Calculated properties

According to PBE+U, Ca2CdCo3O6 in Fmmm has a net moment of 0.00 μB/atom.
According to PBEsol, monoclinic ordered Sc0.25In0.25Al0.5N in Pm, no. 6 has a volume of 12.6 Å³/atom.
According to revPBE, tetragonal tantalum dioxybromide (TaO2Br) in P4/mmm, no. 123 has a theoretical smallest direct gap of 2.081 eV.
At the r2SCAN+rVV10 level, MgTiGeO5 in Amm2 (+1.2% biaxial strain in the (010) plane) shows a mean electron mass of 1.08 m_e.
According to PBE+U, monoclinic NaScCrO4 in P21, no. 4 has an energy of formation of -2.71 eV/atom.
At the PBE+rVV10L level, VNbO4 in Cmmm shows a net moment of 0.30 μB/atom.
At the r2SCAN level, monoclinic PdCu5Sn2 in Pm, no. 6 (-1% uniaxial strain along [100]) shows a lattice constant a of 4.726 Å, a lattice constant b of 4.397 Å, a lattice constant c of 5.530 Å, a density of 9.561 g/cm³, a mean distance to the nearest neighbour of 2.626 Å and a shortest distance from Cu to its first shell of neighbours of 2.569 Å.
According to rev-vdW-DF2, D019 Ti3In in P63/mmc, no. 194 (remark: doubtful: it includes the strain energy of another functional's geometry) has an energy of formation of -0.15 eV/atom.
At the PBEsol level, rhombohedral gadolinium monoxide (GdO) in R3m, no. 160 shows a volume of 18.7 Å³/atom.
At the r2SCAN+D3(BJ) level, triclinic H12CuSiN2O6 in P-1, no. 2 shows a hole mass (harmonic mean over directions) of 1.896 m_e and a largest spin moment on one atom of 0.641 μB.
According to PBE, Ni2GaSb in Pmn21 (+3.6% biaxial strain in the (001) plane) has a volume of 15.8 Å³/atom.
According to GFN1-xTB (tight binding), 3C-silicon carbide (+1.5% biaxial strain in the (001) plane) has a lowest optical phonon at the zone centre (negative if imaginary) of 666.2 cm⁻¹.
According to PBEsol, rhombohedral SnSi6C7 in R3m, no. 160 (-2.25% uniaxial strain along [0001], other dimensions held) has a mean electron mass of 0.39 m_e.
According to PBEsol, orthorhombic SnSi3CGe3 in Amm2, no. 38 (-2% uniaxial strain along [010]) has a lattice constant a of 3.670 Å, a lattice constant b of 8.054 Å, a lattice constant c of 9.903 Å, a density of 4.911 g/cm³, a mean distance to the nearest neighbour of 2.222 Å and a shortest distance from Ge to its first shell of neighbours of 2.391 Å.
At the PBEsol level, Au2ClBr in P4/mmm (remark: doubtful) shows a density of states within about 0.2 eV of the Fermi level of 0.217 states/eV per atom.
According to SCAN, cubic hafnium disilicide (HfSi2) in Fm-3m, no. 225 (remark: doubtful: it includes the strain energy of another functional's geometry) has an energy of formation of 0.33 eV/atom.
According to PBE, monoclinic Cd3In2O6 in Cm, no. 8 (on the lattice of Cd3Ga2O6) has a theoretical band gap of 0.00 eV.
According to PW91, TiWCN in R3m (remark: doubtful: it includes the strain energy of another functional's geometry) has an energy of formation of -0.71 eV/atom.
At the PBE level, rhombohedral CuIn2 in R3m, no. 160 shows a density of states within about 0.2 eV of the Fermi level of 0.409 states/eV per atom and a mean Fermi velocity of 10.38 10⁵ m/s.
According to PET-OMat-S (machine-learned potential), tetragonal silver aluminum telluride (AgAlTe2) in I-42d, no. 122 (-0.8% biaxial strain in the (001) plane) has an energy relative to the unstrained cell of 0.597 meV/atom and a mean in-plane stress, positive in tension of -0.381 GPa.
According to PET-OMat-S (machine-learned potential), rhombohedral ordered PbSe0.5Te0.5 in R-3m, no. 166 (+1% biaxial strain in the (0001) plane) has a volume of 32.9 Å³/atom.
According to PBEsol, a freestanding sheet of WNbS2Se2 (remark: doubtful: it includes the strain energy of another functional's geometry) has an energy of formation of -0.81 eV/atom.
At the PET-OMat-S (machine-learned potential) level, cubic Ru3O4 in Fd-3m, no. 227 shows a lowest optical phonon at the zone centre (negative if imaginary) of -80.36 cm⁻¹.
At the PBEsol level, Li8PbO6 in R-3 (-0.8% uniaxial strain along [0001]) shows a lattice constant a of 5.545 Å, a lattice constant c of 15.52 Å, a density of 4.324 g/cm³, a mean distance to the nearest neighbour of 1.929 Å, a shortest distance from O to its first shell of neighbours of 1.875 Å and a longest distance from O to its first shell of neighbours of 2.196 Å. In the lab, unstrained Li8PbO6 (R-3) shows a = 5.543, c = 15.63 Å (diffraction).